Simulation summary

Q: What does DFT (LDA) give for orthorhombic ordered Hf0.5Zr0.5O2 in Cmmm, orthorhombic (remark: doubtful: it includes the strain energy of another functional's geometry)?
A: The energy relative to the C2/m structure is 12.15 meV/atom.

Q: What does DFT-r2SCAN give for cubic cesium magnesium fluoride (CsMgF3) in Pm-3m, cubic (remark: without LO-TO splitting)?
A: The top optical phonon is 303 cm-1.

Task: estimate the HSE06@PBE result for CdGe2SiS5 in Cm.
Answer: calculated smallest direct gap 1.468 eV

Task: estimate the PET-OMat-S (machine-learned potential) result for Ba2SbI in P3m1.
Answer: lowest optical phonon at the zone centre (negative if imaginary) 40.39 cm⁻¹

Task: estimate the DFT-r2SCAN result for a nanosheet of tin diselenide (SnSe2) (lattice parameters set to SnS2 values).
Answer: calculated band gap 0.9 eV

Q: What does DFT-PBEsol give for trigonal CuGaSSe in P3m1, trigonal (uniaxial strain ∥ [0001]: +1.5%, transverse dimensions constant)?
A: The density of states within about 0.2 eV of the Fermi level is 0.252 states/eV per atom, the mean Fermi velocity is 2.379 10⁵ m/s, the energy relative to the unstrained cell is 1.914 meV/atom and the uniaxial stress, positive in tension is 2.110 GPa.

Q: What does MACE-MPA-0 (machine-learned potential) give for monoclinic Fe2NiPtB4 in Pm, monoclinic?
A: The lowest optical phonon at the zone centre (negative if imaginary) is 92.06 cm⁻¹.

Task: estimate the DFT (LDA) result for trigonal WVSeTe3 in P3m1, trigonal (under biaxial strain of +2.4% in the (0001) plane).
Answer: net moment 0.1 μB/atom

Q: What does CHGNet 0.3.0+D3(BJ) (machine-learned potential) give for beta-Sn3N4 in P63/m (-4.5% uniaxial strain along [0001])?
A: The volume is 17 Å³/atom.

Q: What does MACE-MPA-0 (machine-learned potential) give for orthorhombic Ti2PdPt in Pmm2, orthorhombic?
A: The lowest optical phonon at the zone centre (negative if imaginary) is 73.76 cm⁻¹.

Q: What does DFT-PBEsol give for orthorhombic MnPdCoCu5 in Pmm2, orthorhombic?
A: The density of states within about 0.2 eV of the Fermi level is 0.620 states/eV per atom, the spin polarisation near the Fermi level is -32.25 % and the largest spin moment on one atom is 3.255 μB.

Task: estimate the MACE-MPA-0+D3(BJ) (machine-learned potential) result for monoclinic ordered W0.75Mo0.25SeTe in Cm, monoclinic (under biaxial strain of +0.8% in the (100) plane).
Answer: volume 23 Å³/atom

Task: estimate the DFT-PBE result for rhombohedral ordered Mg0.6Zn0.4O in R-3m, rhombohedral (under biaxial strain of -3% in the (0001) plane).
Answer: strain normal to the (0001) plane 1.567 %

Q: What does DFT-PBEsol give for 2H-copper scandium oxide?
A: The volume is 13 Å³/atom.
Experimentally, CuScO2 (P63/mmc) has a volume of 12.78 Å³/atom (11 K, diffraction).

Task: estimate the DFT (LDA) result for cubic VFeSb in F-43m, cubic (remark: without LO-TO splitting).
Answer: top optical phonon 292 cm-1

Q: What does MACE-MPA-0 (machine-learned potential) give for tetragonal Sr2NbSnO6 in P4/mmm, tetragonal?
A: The energy of formation is -2.6 eV/atom.

Task: estimate the MACE-MPA-0 (machine-learned potential) result for tetragonal Mo3Fe3Al2C2 in P-4m2, tetragonal (external pressure of 4 GPa).
Answer: volume 12 Å³/atom

Task: estimate the DFT-PBEsol result for hexagonal molybdenum diphosphide (MoP2) in P63/mmc, hexagonal.
Answer: energy of formation 0.2 eV/atom

Q: What does rev-vdW-DF2 give for Sn2SSe in Pmn21 (+1% uniaxial strain along [001])?
A: The volume is 26 Å³/atom.

Task: estimate the DFT (LDA) result for α-magnesium antimonide (lattice parameters set to Mg3Bi2 values).
Answer: bulk modulus 35 GPa
Experiment gives unstrained Mg3Sb2 (trigonal CaAl2Si2-type, P-3m1) a bulk modulus of 38 GPa (300 K, equation of state fit to powder XRD).

Task: estimate the PET-MAD-S 1.6 (machine-learned potential) result for trigonal HfZrTiN3 in P3m1, trigonal (uniaxial strain ∥ [0001]: -1%).
Answer: energy relative to the unstrained cell 0.962 meV/atom and uniaxial stress, positive in tension -2.784 GPa

Task: estimate the DFT-PBEsol result for Nd2ZnVO6 in P4/mmm.
Answer: volume 11 Å³/atom

Task: estimate the DFT-PBEsol result for güggenite (MgCu2O3).
Answer: lattice constant a 4.021 Å, lattice constant b 9.318 Å, lattice constant c 3.180 Å, density 5.558 g/cm³, mean distance to the nearest neighbour 1.925 Å and shortest distance from O to its first shell of neighbours 1.890 Å
In the lab, it shows a = 4, b = 9.35, c = 3.19 Å (diffraction, on the paper's own axes).

Task: estimate the PET-OMat-S (machine-learned potential) result for tetragonal YScGe in I4/mmm, tetragonal (remark: without LO-TO splitting).
Answer: top optical phonon 241 cm-1